First-principles data

Task: estimate the DFT (r2SCAN) result for Zr3SnPb2O9 in #123.
Answer: theoretical smallest direct gap 2.542 eV

Q: What does DFT (r2SCAN) give for CrBaF6 in #225 (spins parallel)?
A: The volume is 21.4 Å³ per atom.
As measured, CrBaF6 (R-3m) has a volume of 13.83 Å³/atom (diffraction).

Task: estimate the hybrid DFT (HSE06) result for stannite-type ZnCu2GeSe4 (+3% uniaxial strain along [110]).
Answer: volume 22.4 Å³ per atom
Experimentally, unstrained ZnCu2GeSe4 (I-42m) has a volume of 21.73 Å³/atom (diffraction).

Q: What does DFT (r2SCAN) give for Ga2CuAsSe2 in #119?
A: The formation energy is -0.53 eV per atom.

Task: estimate the DFT (r2SCAN) result for Ga3Co4Fe in #166 (-3% biaxial strain in the (0001) plane, other dimensions held).
Answer: density of states within about 0.2 eV of the Fermi level 0.416 states/eV per atom, spin polarisation near the Fermi level 22.88 % and largest spin moment on one atom 2.879 μB

Q: What does OFR2 give for MnPt7 in R-3m (remark: doubtful)?
A: The density of states within about 0.4 eV of the Fermi level is 1.007 states/eV per atom.

Task: estimate the rigid-ion Morse (force field) result for SnCaO3 in #148 (+0.75% shear strain between [1-100] and [11-20]).
Answer: energy relative to the unstrained cell 0.160 meV/atom and shear stress 0.513 GPa

Task: estimate the DFT (r2SCAN) result for SbGaO3 in #8 (remark: doubtful).
Answer: electron effective mass 0.42 electron masses

Q: What does hybrid DFT (HSE06) give for ordered CdTe0.75S0.25 in #38?
A: The density is 5.224 g/cm³, the mean distance to the nearest neighbour is 2.705 Å, the lattice constant a is 4.538 Å, the lattice constant b is 11.20 Å, the lattice constant c is 10.81 Å and the mean distance from the Cd site to its 4 nearest neighbours is 2.777 Å.

Q: What does r2SCAN+D3(BJ) give for Al3TeSe2 in C2/m?
A: The formation energy is -0.65 eV per atom.

Q: What does PET-OMat-S (machine-learned potential) give for Ag2CdSnSe4 in Aem2?
A: The shear modulus (Hill average) is 11.78 GPa, the Young's modulus (Hill average) is 32.20 GPa, the highest zone-centre vibration of the computed cell is 217.2 cm⁻¹, the energy relative to the I-42m order is 57.71 meV/atom, the Poisson's ratio (Hill average) is 0.367 and the longitudinal speed of sound in a polycrystal is 3.221 km/s.

Q: What does hybrid DFT (HSE06) give for SnGa3Ag2Sc6 in #107?
A: The volume is 19.9 Å³ per atom.

Q: What does PET-MAD-S 1.6 (machine-learned potential) give for Al2PSb in P3m1 (on the lattice of Ga2PSb)?
A: The shear modulus (Hill average) is 33.97 GPa, the Young's modulus (Hill average) is 87.25 GPa, the elastic constant C11 is 112.0 GPa, the elastic constant C12 is 47.05 GPa, the elastic constant C13 is 36.31 GPa and the elastic constant C33 is 144.5 GPa.

Q: What does PET-OMat-S (machine-learned potential) give for GeSi4C in #44?
A: The elastic Debye temperature is 602.8 K.

Q: What does DFT (r2SCAN) give for IrSr2O4 in #123 (-3% biaxial strain in the (100) plane)?
A: The largest spin moment on one atom is 1.652 μB, the energy relative to the unstrained cell is 17.93 meV/atom and the mean in-plane stress, positive in tension is -5.852 GPa.
Experimentally, unstrained IrSr2O4 (tetragonal layered perovskite, I41/acd) has an ordered moment of 0.208 μB (single crystal, for Ir, 4 K, single-crystal neutron diffraction).

Task: estimate the DFT (r2SCAN) result for Ba3SrAu2O in C2/m (-0.5% uniaxial strain along [010]).
Answer: volume 32.0 Å³ per atom

Q: What does DFT (PBEsol) give for NbInP2O8 in #12 (at 3 GPa)?
A: The theoretical band gap is 1.16 eV.

Task: estimate the DFT (PBEsol) result for Cu2SO3 in #14 (+0.8% biaxial strain in the (010) plane).
Answer: volume 11.3 Å³ per atom

Task: estimate the SevenNet-l3i5 (machine-learned potential) result for ordered Zr0.5Ti0.5O2 in #13 (-1% biaxial strain in the (010) plane).
Answer: energy relative to the unstrained cell 2.628 meV/atom and mean in-plane stress, positive in tension -3.855 GPa

Q: What does DFT (r2SCAN) give for FeAg2ZnO4 in P2/m (spins up-up-down)?
A: The magnetic moment is 0.15 μB per atom.

Task: estimate the DFT (LDA) result for RhGe in #216 (remark: doubtful: it includes the strain energy of another functional's geometry).
Answer: energy relative to the Pnma structure 650.8 meV/atom

Task: estimate the r2SCAN+D3(BJ) result for C12H32N2O9 in C2.
Answer: volume 7.8 Å³ per atom
Experiment gives it a volume of 8.25 Å³/atom (120 K, diffraction).

Q: What does HSE12s+SOC give for Pt4AgPdPb2 in C2/m (on the lattice of Pt4AgPdGe2)?
A: The theoretical band gap is 0.00 eV.

Q: What does DFT (r2SCAN) give for MoCa2O5 in #5?
A: The formation energy is -2.84 eV per atom.

Task: estimate the PET-OMat-S (machine-learned potential) result for Cd6S2SeTe3 in P3m1.
Answer: bulk modulus 40 GPa

Q: What does rev-vdW-DF2 give for Ga2STe2 in #166?
A: The formation energy is -0.25 eV per atom.

Q: What does MS-B86bl give for PdTi2S6 in #2 (remark: doubtful)?
A: The hole mass (harmonic mean over directions) is 1.059 m_e.

Q: What does PET-OMat-S (machine-learned potential) give for CoRuV6 in #200 (+0.5% uniaxial strain along [001])?
A: The volume is 13.1 Å³ per atom.

Q: What does SevenNet-0 (machine-learned potential) give for Co3MnLa2P4 in #115 (on the lattice of La2MnIr3P4)?
A: The bulk modulus is 45 GPa.

Task: estimate the HLE17 result for ZnSr2O2Cl2 in #12.
Answer: hole mass (harmonic mean over directions) 2.935 m_e

Q: What does r2SCAN+SOC give for Pt2SrSbGe in #129?
A: The formation energy is -0.79 eV per atom.

Q: What does DFT (r2SCAN) give for Co3PO8 in R-3m (at 20 GPa)?
A: The volume is 8.7 Å³ per atom.